Simulation summary

Formula & Symmetry & System & Functional & Remark & Result & measured \\
\hline
WTa2C3 & Pnma, no. 62 & - & r2SCAN & - & magnetic moment 0.00 μB per atom & - \\
Hf3UC4 & Cmmm, no. 65 & - & PBEsol & - & E_f -0.76 eV/atom & - \\
ordered In0.25Al0.75P & I-42m, no. 121 & Si incorporated on the P sublattice & the study of a defect (r2SCAN, against HSE06's band edges) & - & ΔEf of the defect at midgap under optimal growth conditions for its formation 1.63 eV & - \\
SrB2O3F2 & P21, no. 4 & - & r2SCAN & - & compression modulus 97 GPa & - \\
La2BaGeS2 & P-3m1, no. 164 & - & r2SCAN & - & mass density 5.09 g cm⁻³; energy above the convex hull of competing phases 35 meV atom⁻¹; E_coh 5.22 eV/atom; total density of states (TDOS) at EF 0.13 per eV per atom & - \\
Au2Ir3Mn2 & I4/mmm, no. 139 & - & r2SCAN & - & magnetic moment 0.00 μB per atom & - \\
SnCd30Se21S11 & Cm, no. 8 & Ag interstitial defect & r2SCAN & may include the filling of a band & binding energy of a single interstitial Ag atom 0.22 eV & - \\
Al2InF9 & P321, no. 150 & - & HSE06 & - & calculated Eg 7.86 eV & - \\
WKCsS4 & Pnma, no. 62 & - & HSE06+D3 & - & calculated Eg 2.69 eV & - \\
Ti3O5(OH)2 & Cm & - & HSE06 & - & calculated Eg (direct) 4.72 eV; mass density 3.15 g cm⁻³; energy above the convex hull of competing phases 42 meV atom⁻¹ & Ti3O5(OH)2 (layered trititanate, C2/m): band gap 3.65 eV (nanostructure, UV-vis diffuse reflectance) \\
AlGaNaKF6 & R3m, no. 160 & - & r2SCAN & - & E_f -3.12 eV/atom & - \\
TaSe3 & P21/m, no. 11 & - & r2SCAN+rVV10 & - & modulus of elasticity in shear 27 GPa; Young's modulus 69 GPa & - \\